DFT results

At the LDA level, Cs4TiSnCl12 in P4/mmm (at 0.5 GPa) shows a cell volume per atom of 27 Å3/atom.
According to PBEsol, La2WO6 in I-42m (+2% biaxial strain in the (001) plane) has a cell volume per atom of 17 Å3/atom. In experiments on unstrained La2WO6 (Pmn21), the volume is 15.04 Å³/atom (298 K, diffraction).
At the PET-MAD-S 1.6 (machine-learned potential) level, VWN2 in Pmm2 shows a cell volume per atom of 9 Å3/atom.
At the PBEsol level, Y2Sc3N5 in R-3m (-0.75% biaxial strain in the (10-10) plane) shows a cell volume per atom of 12 Å3/atom.
At the PBEsol level, ordered Sn0.0625Ge0.1875Si0.75 in R3m (+1.5% biaxial strain in the (0001) plane) shows a cell volume per atom of 22 Å3/atom.
At the PBEsol level, Ga5Al3N8 in Cm (-2% uniaxial strain along [001]) shows a cell volume per atom of 11 Å3/atom.
At the SevenNet-l3i5 (machine-learned potential) level, NaBi2NbO6 in P4mm shows a cell volume per atom of 15 Å3/atom.
According to PET-OMat-S (machine-learned potential), TiSi5C6 in P31m has a cell volume per atom of 11 Å3/atom.
At the r2SCAN level, HCoSe2 in Cmcm shows a cell volume per atom of 16 Å3/atom.
According to PBEsol, CuHg4P3 in P-6m2 (at 1 GPa) has a cell volume per atom of 20 Å3/atom.
At the PET-OMat-S (machine-learned potential) level, AlCo in C2/m shows a cell volume per atom of 13 Å3/atom.
At the PBE level, TiV4Si3 in I4/mcm (+1.5% biaxial strain in the (001) plane) shows a cell volume per atom of 14 Å3/atom.
At the PBEsol level, LiTiO2 in R3m shows a cell volume per atom of 9 Å3/atom.
At the PBE level, Ga2AlAs3 in I-4m2 (+3% uniaxial strain along [110]) shows a cell volume per atom of 24 Å3/atom.
According to SevenNet-0+D3(BJ) (machine-learned potential), HfSnSi2O8 in I-4m2 has a cell volume per atom of 11 Å3/atom.
At the PBE level, CoNi3Si4 in R3 (+3% biaxial strain in the (0001) plane) shows a cell volume per atom of 12 Å3/atom.
According to r2SCAN, NaCl-type SnTe (at 1.5 GPa) has a cell volume per atom of 31 Å3/atom. Experimentally, SnTe (Fm-3m) at ambient pressure has a volume of 31.11 Å³/atom (diffraction).
According to PET-MAD-S 1.6 (machine-learned potential), Cd3SSe2 in P-3m1 has a cell volume per atom of 22 Å3/atom.
At the PBE+U level, MnZnTe3O8 in C2 shows a cell volume per atom of 16 Å3/atom.
According to PBE, ordered Cd0.5Zn0.5Se in P3m1 has a cell volume per atom of 26 Å3/atom.
At the PET-MAD-S 1.6 (machine-learned potential) level, ordered Sn0.5Ge0.5Te in C2/m shows a cell volume per atom of 30 Å3/atom.
According to rVV10, Ge2SSe in P21/c has a cell volume per atom of 24 Å3/atom.
According to SevenNet-l3i5 (machine-learned potential), Mg2TiGeO6 in R3 has a cell volume per atom of 10 Å3/atom.
According to PBEsol, CoCu2Al3 in P4/mmm has a cell volume per atom of 12 Å3/atom.
At the SevenNet-0 (machine-learned potential) level, BaPbZr2O6 in Amm2 shows a cell volume per atom of 15 Å3/atom.
According to PBE, Ta3Nb3Si4 in Amm2 (-1.6% biaxial strain in the (001) plane) has a cell volume per atom of 16 Å3/atom.
According to MACE-MPA-0+D3(BJ) (machine-learned potential), HfPtS2Se2 in P3m1 has a cell volume per atom of 21 Å3/atom.
According to r²SCAN+D3(BJ)-ATM+SOC, GaAl2Sb3 in P3m1 (+1.6% biaxial strain in the (10-10) plane) has a cell volume per atom of 30 Å3/atom.
According to rev-vdW-DF2, SnMoS4 in P3m1 (at 4 GPa) has a cell volume per atom of 19 Å3/atom.
At the PBEsol level, K4SnO4 in P-1 (-1% biaxial strain in the (001) plane) shows a cell volume per atom of 20 Å3/atom. Experimentally, unstrained K4SnO4 (P-1) has a volume of 19.83 Å³/atom (diffraction).
According to PBE, Ag2PtF6 in P-3m1 has a cell volume per atom of 14 Å3/atom.
At the SevenNet-l3i5+D3(BJ) (machine-learned potential) level, Cs2TlBiBr6 in Fm-3m (-0.75% biaxial strain in the (001) plane) shows a cell volume per atom of 42 Å3/atom.